Simulation summary

Ga₂TiO₅ (P2₁) by r2SCAN => hole effective mass along b 1.6 m_0, hole effective mass along a direction 13° from [101] 2.4 m_0, hole effective mass along a direction 8° from [101̄] 4.3 m_0
Mn3Ru3ZnP4 (P-6m2) by r2SCAN => phosphorus 3p occupation number per atom 3.7, phosphorus 3p band centre (filled states only, Fermi level at zero) -5.19 eV
CaBiFeO₅ (P2₁/c) by r²SCAN+U => energy above hull (E_hull) 91 meV atom⁻¹, crystal density 5.21 g/cm³, E_form (SOC) -1.728 eV atom⁻¹
CaMgIn₅ (P4/mmm) by r2SCAN => calcium electric field gradient (V_zz) -0.69 ×10²¹ V/m², Ca quadrupolar asymmetry parameter η_Q 0.00, Ca NQCC (absolute value) 0.679 MHz, highest nuclear quadrupole resonance frequency of calcium 0.145 MHz, magnesium electric field gradient (V_zz) -0.20 ×10²¹ V/m², Mg quadrupolar asymmetry parameter η_Q 0.00
Ca2Ti7O16 (R-3) by r2SCAN => hole effective mass m_h* in the (001) plane 2.7 m_0, hole eff. mass (c direction) 16 m_0
MoPt₆Zn (P4/mmm) by r2SCAN => Mo spin moment magnitude (with SOC) 0.52 Bohr magnetons
Cs2Ge4O7 (P-3m1) by r2SCAN => ab-plane effective electron mass 0.60 m_0, conduction-band effective mass along c 1.9 m_0
Ca₂Rh₂Sb (C2/c) by r2SCAN (remark: metallic, and in good metals electrons carry most of the heat) => Pugh's ductility index (B/G) 2.36, longitudinal elastic wave velocity (v_l) 4.48 km/s, shear wave velocity 2.33 km/s, average sound speed v_avg 2.61 km/s, Θ_D 278 K, amorphous limit of the lattice thermal conductivity 0.65 W/m-K
Th(AsO4)Br (C2/m) by r2SCAN => electron effective mass 2.40 m_0
RbLiWS4 (P21/m) by r²SCAN+rVV10 shifted to the HSE06 gap => computed optical absorption onset relative to E_g 0.32 eV, optical absorption edge at 10 μm⁻¹ (direct transitions only) 3.02 eV, α_direct at λ = 589 nm 0.00 per μm, η_max of an ideal 0.5 μm thick solar cell (direct transitions only) 7.3 %
MnIr3Al2 (P4/mmm) by r2SCAN => interband imaginary permittivity ε″ at 0.5 eV 20, interband imaginary permittivity ε″ at 0.75 eV 19, interband imaginary permittivity ε″ at 1 eV 18, interband imaginary permittivity ε″ at 1.25 eV 22, interband imaginary permittivity ε″ at 1.5 eV 29, interband imaginary permittivity ε″ at 2 eV 17
terbium gallium garnet (Tb₃Ga₅O₁₂) by r²SCAN shifted to the HSE06 gap => optical absorption edge at 10 μm⁻¹ (direct transitions only) 6.09 eV, α_direct at λ = 589 nm 0.00 per μm, η_max of an ideal 0.5 μm thick solar cell (direct transitions only) 0.0 %
YMgNiZn (F4̄3m) by r2SCAN => interband imaginary permittivity ε″ at 0.5 eV 123, interband imaginary permittivity ε″ at 0.75 eV 47, interband imaginary permittivity ε″ at 1 eV 21, interband imaginary permittivity ε″ at 1.25 eV 14, interband imaginary permittivity ε″ at 1.5 eV 14, interband imaginary permittivity ε″ at 2 eV 9.4
TaPt₄Zn₃ (P4/mmm) by r2SCAN => average atomic basin volume of tantalum from Bader analysis 13.0 Å^3, average atomic basin volume of platinum from Bader analysis 18.4 Å^3, average atomic basin volume of zinc from Bader analysis 10.3 Å^3
spinel MgGa2O4 (Fd-3m) by r2SCAN => electron effective mass 0.31 m_0
Pt3Ag (R-3m) by r2SCAN => V/N 15.7 Å^3/atom [measured: Pt3Ag (Pm-3m): volume 14.83 Å³/atom (diffraction)]